Formula; Space group; Case; observed; Theory; Remark; Result
MgZn2O3; Cm; Y at the Mg position, site fraction 1/6; -; LDA; -; "cell length a 5.616 Å; b lattice parameter 9.733 Å; unit cell dimension c 5.188 Å; ⟨d⟩ from the doped site to its 4 NNs 2.120 Å; change in average atomic volume 3.135 %"
yttrium(III) oxide (Y2O3); P-421c; (001)-oriented surface, 11.7-Å-thick slab; Y2O3 (cubic, Ia-3): mean surface energy 1.66 J/m² (surface enthalpy); SCAN; doubtful: it includes the strain energy of another functional's geometry; specific surface energy 1.40 J m-2
hafnium monosilicide (HfSi); P63/mmc; -; HfSi (Pnma): formation enthalpy -34 kcal/mol (298 K, listed as formation energy); PET-OMat-S (machine-learned potential); -; ΔE_f -0.43 eV/atom
GeSb2SeTe3; -; neutral Te vacancy (next to 3 Ge) in a sheet, calculated in a cell of 28 atoms; -; LDA; doubtful; electron work function 4.17 eV
NiCu5; C2/m; -; -; optB88-vdW; -; electronic DOS in a window of about ±0.2 eV centered on the Fermi energy 0.427 states/eV per atom
Y2TaNbO8; C2; P at the O position (site 1 of 4), site fraction 1/16; -; GGA-PBEsol; -; "total spin moment m_s of the cell 1 Bohr magnetons; maximum local spin moment 0.323 Bohr magnetons"
beryllium dibromide (BeBr2); Ibam; neutral interstitial F, calculated in a cell of 30 atoms; -; r2SCAN+D3(BJ); -; max. displacement of host atoms 0.954 Å
3R-molybdenum(IV) sulfide; -; nanosheet, 4 ML; MoS2 (2H monolayer, P63/mmc): ionisation energy 6.02 eV (monolayer, UPS); PBE+D2; doubtful; valence band maximum below the vacuum level 5.07 eV
WMo3S4Te4; Pm; neutral Mo vacancy (site 3 of 3), 24 atoms per supercell, pure elements as reference; -; rev-vdW-DF2; -; formation energy E_f 4.21 eV
AuCuIn4; I422; -; -; vdW-DF-cx; -; electronic DOS in a window of about ±0.2 eV centered on the Fermi energy 0.367 states/eV per atom
Ga2AlN3; Cm; -; Ga2AlN3 (alloy, P63mc): band gap 4.09 eV (film, photoluminescence peak); GGA-PBE; -; "calculated maximum bandgap in the neighbourhood of the Fermi energy 2.422 eV; calculated gap between the highest occupied and lowest unoccupied levels 2.422 eV"
RuNbO4; F222; -; -; GGA-PBE; doubtful; "electronic DOS in a window of about ±0.4 eV centered on the Fermi energy 0.475 states/eV per atom; spin polarization near E_F -16.09 %"